Computed values

Compound, Symmetry, Case, Functional, Cell volume per atom [Å³/atom], expt.
hexagonal VPt3, No. 194, "collinear AFM, moments changing sign from one (0001) plane to the next", r2SCAN+rVV10, 15, VPt3 (Pm-3m): volume = 14.59 Å³/atom (diffraction)